With HSEsol, we obtain for BiTeI in P63mc a computed energy gap of 1.65 eV. In experiments on BiTeI (trigonal polar layered, P3m1), the band gap is 0.36 eV (optical spectroscopy).